Task: estimate the PBEsol+DMFT result for the Ta_{Nb} defect in V2WNbS8 in No. 156 (1 out of 4).
Answer: largest lasting moment of a d shell in the paramagnet 0.526 μB and largest instantaneous moment of a d shell 1.821 μB

Task: estimate the HSE06 result for GaBP2 in No. 156.
Answer: formation energy -0.21 eV per atom

Task: estimate the AM05 result for W2Nb2CN3 in No. 156.
Answer: density of states within about 0.4 eV of the Fermi level 0.273 states/eV per atom

Task: estimate the r2SCAN result for a SnRhLu(10-10) slab in No. 189 (19.5 Å slab).
Answer: density of states within about 0.2 eV of the Fermi level 0.592 states/eV per atom

Task: estimate the SevenNet-0 (machine-learned potential) result for Sc2PSbO8 in Cmmm.
Answer: volume 10.9 Å³ per atom

Q: What does r2SCAN give for a HgCd4O5(100) slab in No. 12 (14.4 Å slab)?
A: The ionization potential is 4.73 eV.

Task: estimate the rVV10 result for CaB2N3H13 in P21/c.
Answer: formation energy -0.45 eV per atom

Task: estimate the r2SCAN result for a Ni2CoMn(100) slab in No. 139 (6.9 Å slab).
Answer: calculated band gap 0.00 eV

Task: estimate the r2SCAN+SOC result for an InBiS3(001) slab in No. 62 (19.5 Å slab).
Answer: ionization potential 6.19 eV

Task: estimate the PBEsol result for RhMn3Nb2 in No. 194.
Answer: density of states within about 0.4 eV of the Fermi level 1.103 states/eV per atom

Q: What does MVS give for a ScYSb2(11-20) slab in No. 164 (12.6 Å slab)?
A: The density of states within about 0.2 eV of the Fermi level is 0.109 states/eV per atom.

Task: estimate the r2SCAN result for P substituting for S (next to 1 Mn and 2 Ni) in a sheet of MnNiS4 (1 in 24).
Answer: net spin moment of the cell 18.9 μB and largest spin moment on one atom 3.073 μB

Q: What does r2SCAN give for a Sc5YS6(010) slab in No. 12 (5.5 Å slab)?
A: The mean distance to the nearest neighbour is 2.552 Å, the distance between the film's outermost nuclei is 3.900 Å and the shortest distance between two atoms is 2.456 Å.

Q: What does DD-RSH-CAM give for Al substituting for Ge (site 1 of 2) in LaGe2TaO8 in I-4 (1 in 4)?
A: The calculated widest gap near the Fermi level is 3.792 eV, the calculated gap between filled and empty levels is 0.923 eV, the net spin moment of the cell is 1 μB and the largest spin moment on one atom is 0.377 μB.

Task: estimate the PET-MAD-S 1.6 (machine-learned potential) result for Pb3BiRu2 in No. 12 (remark: doubtful).
Answer: shear modulus (Hill average) 32.32 GPa, Young's modulus (Hill average) 84.95 GPa, highest zone-centre vibration of the computed cell 204.9 cm⁻¹, Poisson's ratio (Hill average) 0.314, longitudinal speed of sound in a polycrystal 3.321 km/s and transverse speed of sound in a polycrystal 1.728 km/s

Task: estimate the HSE06 result for InMgCa2O in No. 123.
Answer: density of states within about 0.4 eV of the Fermi level 0.223 states/eV per atom

Q: What does HSE06 give for a PdNbSi(010) slab in No. 62 (9.4 Å slab)?
A: The density of states within about 0.2 eV of the Fermi level is 0.540 states/eV per atom.

Task: estimate the r2SCAN result for Sn5Ge9Si2 in No. 8.
Answer: density of states within about 0.4 eV of the Fermi level 0.075 states/eV per atom

Q: What does HSE06 give for the Sb_{Cu} defect in copper metasilicate in No. 51 (1 out of 8) (remark: not the ground state; doubtful: the run may have ended in a false, metastable or unconverged electronic or spin state)?
A: The calculated widest gap near the Fermi level is 2.585 eV and the calculated gap between filled and empty levels is 0.141 eV.
In the lab, undoped CuSiO3 (dehydrated dioptase, R-3) shows a band gap of 3.52 eV (powder, 300 K, UV-VIS reflectance).

Task: estimate the rigid-ion Morse (force field) result for Zr2SiGeO8 in I-4m2.
Answer: volume 11.4 Å³ per atom

Q: What does HSE06 give for the Na_{Ag} defect in Ag3SO4F in No. 215 (1 out of 12)?
A: The calculated widest gap near the Fermi level is 2.733 eV and the calculated gap between filled and empty levels is 2.733 eV.

Q: What does r2SCAN give for Ga substituting for Zn (12-fold site) in Zr3Zn3N in Fd-3m (1 in 12)?
A: The substitution energy is -0.48 eV.

Task: estimate the r2SCAN result for the Li_{Zn} defect in antiperovskite ZnNi3C (1 out of 8).
Answer: density of states within about 0.4 eV of the Fermi level 0.584 states/eV per atom

Task: estimate the r2SCAN+rVV10 result for the Mo_{Mg} defect in cubic magnesium nitride (1 out of 24).
Answer: calculated widest gap near the Fermi level 1.003 eV and calculated gap between filled and empty levels 0.146 eV
Experimentally, undoped Mg3N2 (Ia-3) has a band gap of 2.8 eV.

Task: estimate the HSE06 result for a neutral Nb vacancy in NbNi2 in I4/mmm (27-atom cell).
Answer: density of states within about 0.4 eV of the Fermi level 0.532 states/eV per atom

Task: estimate the SevenNet-l3i5 (machine-learned potential) result for Ru3TiSc2Li2O12 in No. 1.
Answer: volume 10.4 Å³ per atom

Task: estimate the HSE06 result for the Zn_{In} defect (next to 3 Pd, 2 Pt and 6 Ti) in In2PdPtTi2 in No. 187 (1 out of 12).
Answer: substitution energy 0.05 eV

Task: estimate the HSE06 result for ZnMgCd6S6Se2 in No. 42.
Answer: volume 25.2 Å³ per atom

Task: estimate the HSE06 result for an AlCo2Ta2Sb(110) slab in No. 122 (10.2 Å slab).
Answer: ionization potential 4.37 eV

Q: What does PBEsol give for a Ge3C2(110) slab in No. 44 (8.1 Å slab)?
A: The electron affinity is 4.56 eV.

Task: estimate the PBEsol result for the Na_{Ca} defect (11-fold site) in Sn2Pd3Ca2 in No. 160 (12.5% Na doping).
Answer: density of states within about 0.4 eV of the Fermi level 0.501 states/eV per atom

Q: What does PBEsol+DMFT give for Sr3TiFe2O9 in P-3m1?
A: The largest lasting moment of a d shell in the paramagnet is 3.777 μB and the largest instantaneous moment of a d shell is 3.936 μB.